When Nb₄C₃ (space group I4/mmm) (in the unit cell of W₄C₃) is calculated with r²SCAN, the resistivity ρ at 300 K is 32.4 μΩ cm.
We ran r²SCAN on ScZnGa₅ (space group P4/mmm) (in the unit cell of YZnGa₅) and found that its resistivity ρ at 300 K is 27.8 μΩ cm.
When LaRu₂GeP (space group I4mm) (in the unit cell of SrRu₂GeP) is calculated with PBEsol, the resistivity ρ at 300 K is 28.1 μΩ cm.
We ran PBEsol on TaCu₅ (space group P4/mmm) and found that its resistivity ρ at 300 K is 13.4 μΩ cm.
When AgLaPt (space group P4/nmm) is calculated with PBEsol, the resistivity ρ at 300 K is 17.0 μΩ cm.
When Zr₃C₂Si (space group P6₃/mmc) is calculated with PBEsol, the resistivity ρ at 300 K is 22.0 μΩ cm.
We ran PBEsol on Ti₂TaAl₃ (space group P3̄m1) and found that its resistivity ρ at 300 K is 38.4 μΩ cm.
When zirconium monogermanide (space group Pnma) is calculated with PBEsol, the resistivity ρ at 300 K is 24.0 μΩ cm. Measurements on it find a resistivity of 61.8 μΩ cm (298 K).
We ran r²SCAN on VS (space group P-6m2) (on the lattice of TiS) and found that its resistivity ρ at 300 K is 29.2 μΩ cm.
When YRu₂Ge₂ (space group I4/mmm) (in the unit cell of CaRu₂Ge₂) is calculated with r²SCAN, the resistivity ρ at 300 K is 21.9 μΩ cm.
We ran PBEsol on Hf3VN4 (space group P-6m2) (on the lattice of Hf3NbN4) and found that its resistivity ρ at 300 K is 84.5 μΩ cm.
We ran r²SCAN on CaRuIrSi2 (space group I-4m2) and found that its resistivity ρ at 300 K is 24.9 μΩ cm.
When Zr₂Ta₂Rh (space group I4/mmm) is calculated with r²SCAN, the resistivity ρ at 300 K is 40.4 μΩ cm.
We ran PBEsol on TaPt2Ni (space group I4/mmm) and found that its resistivity ρ at 300 K is 9.5 μΩ cm.
We ran r²SCAN on Ta2Ru (space group I4/mmm) and found that its resistivity ρ at 300 K is 44.9 μΩ cm.
When MgTiCuZn (space group F4̄3m) is calculated with r²SCAN, the resistivity ρ at 300 K is 18.5 μΩ cm.
We ran r²SCAN on RhPt (space group P4/nmm) and found that its resistivity ρ at 300 K is 8.4 μΩ cm.
When TaAs (space group Immm) (on the lattice of TaSi) is calculated with r²SCAN, the resistivity ρ at 300 K is 40.6 μΩ cm. Experiment gives unstrained TaAs (I41md) a resistivity of 35 μΩ cm (single crystal, 300 K).
We ran PBEsol on HfTiZnCu (space group P4mm) (on the lattice of HfTiAuCu) and found that its resistivity ρ at 300 K is 25.4 μΩ cm.
We ran PBEsol on RuIr₃ (space group Pm3̄m) and found that its resistivity ρ at 300 K is 5.2 μΩ cm.
When alpha-tungsten monoboride (space group I4₁/amd) is calculated with r²SCAN, the resistivity ρ at 300 K is 14.9 μΩ cm. In the lab, WB (β, orthorhombic Bf CrB-type, Cmcm) shows a resistivity of 25 μΩ cm.
We ran PBEsol on ZrAl₂Ga (space group P4/mmm) (in the unit cell of ZrZn₂Ga) and found that its resistivity ρ at 300 K is 10.6 μΩ cm.
We ran PBEsol on CaScNi₂As₂ (space group P3̄m1) (in the unit cell of CaYNi₂As₂) and found that its resistivity ρ at 300 K is 31.5 μΩ cm.
When CoPtSi₄ (space group P4/mmm) is calculated with r²SCAN, the resistivity ρ at 300 K is 14.4 μΩ cm.